Computed values

When Cs<sub>3</sub>TeO<sub>4</sub>Cl (P-43m, #215) is calculated with DFT-r2SCAN, the volume is 30.4 Å³ per atom.
We ran DFT-HSE06 on Ta2Nb2CN (P3m1) (+2% biaxial strain in the (11-20) plane) and found that its volume is 13.9 Å³ per atom.
We ran DFT (LDA) on MnRh (Pm-3m, #221) and found that its volume is 13.0 Å³ per atom. Experiment gives MnRh (Pm-3m) a volume of 14.10 Å³/atom (diffraction).
We ran DFT (LDA) on Al2Ga2SbAs3 (Pmm2) (-0.75% biaxial strain in the (001) plane) and found that its volume is 23.5 Å³ per atom.
We ran sX-LDA on YSeI (Pmmn) and found that its volume is 33.9 Å³ per atom.
When HfZr<sub>2</sub>Ta<sub>3</sub>Mn<sub>6</sub> (Cmmm, #65) is calculated with SevenNet-l3i5 (machine-learned potential), the volume is 15.5 Å³ per atom.
When Ta3Ti2 (I4/mmm) is calculated with PET-OMat-S (machine-learned potential) (remark: doubtful: it relaxed to a cell whose proportions differ from the given one's by over 8%), the volume is 17.8 Å³ per atom.
We ran CHGNet 0.3.0 (machine-learned potential) on MnP-type vanadium(II) sulfide and found that its volume is 13.5 Å³ per atom. When VS (Pnma) is measured, the volume is 14.11 Å³/atom (diffraction).
When Cs<sub>2</sub>Rb<sub>2</sub>KNa<sub>3</sub>S<sub>4</sub> (Fmm2, #42) is calculated with DFT-r2SCAN, the volume is 30.7 Å³ per atom.
We ran DFT-PBEsol on Hf<sub>3</sub>TaNb<sub>2</sub>Au<sub>2</sub> (I4mm, #107) and found that its volume is 18.6 Å³ per atom.
We ran r2SCAN+SOC on ZrV<sub>2</sub>N<sub>3</sub> (P4/nmm, #129) and found that its volume is 10.0 Å³ per atom.
When B2 YIn (Pm-3m) is calculated with vdW-DF2, the volume is 28.7 Å³ per atom. In the lab, it shows a volume of 27.65 Å³/atom (diffraction).
We ran DFT-HSE06 on Ba<sub>3</sub>LaO<sub>4</sub> (C2/m, #12) ((001) in-plane biaxial strain of -1.5%) and found that its volume is 19.4 Å³ per atom.
When BaCaBeN<sub>2</sub> (Cmcm, #63) is calculated with DFT-PBEsol, the volume is 17.1 Å³ per atom.
When ordered InAs<sub>0.4</sub>Sb<sub>0.6</sub> (Imm2, #44) is calculated with DFT (LDA), the volume is 31.4 Å³ per atom.
We ran PET-MAD-S 1.6 (machine-learned potential) on ordered In<sub>0.4</sub>Al<sub>0.6</sub>P (I-4m2, #119) (at 2 GPa) and found that its volume is 21.9 Å³ per atom.